Na$_{2}$AgCl$_{3}$ (Immm), biaxial ε$_{∥}$ = +1%, (001) plane | HSE | computed smallest direct gap: 4.477 eV | energy relative to the unstrained cell: 0.660 meV/atom | mean in-plane stress, positive in tension: 0.469 GPa
Mg$_{2}$ZnS$_{3}$ (P6$_{3}$/mcm), at the lattice parameters of Mg$_{2}$ZnSe$_{3}$ | WC | computed smallest direct gap: 1.928 eV
BaMgB2O5 (C2), +1% biaxial strain in the (100) plane | HSE12s | computed smallest direct gap: 6.770 eV | energy relative to the unstrained cell: 0.902 meV/atom | mean in-plane stress, positive in tension: 1.098 GPa
InGa$_{2}$BP$_{4}$ (R3m) | HSE | computed smallest direct gap: 0.858 eV
SrYScTe$_{4}$ (P2/m), biaxial ε$_{∥}$ = +2.4%, (001) plane | QSGW | computed smallest direct gap: 1.821 eV
open-framework Si (Si24) (Cmcm), biaxial ε$_{∥}$ = -0.5%, (010) plane | DD-r2SCANH | computed smallest direct gap: 1.171 eV; vs observed: unstrained Si (Cmcm): smallest direct gap 1.51 eV (single crystal, optical absorption)
CuAlGaS3Br (Cm), +1.5% shear strain between [001] and [010] | HISS | computed smallest direct gap: 3.071 eV
Cs$_{2}$Al$_{2}$Sb$_{2}$S (C2/m) | HSE | computed smallest direct gap: 1.566 eV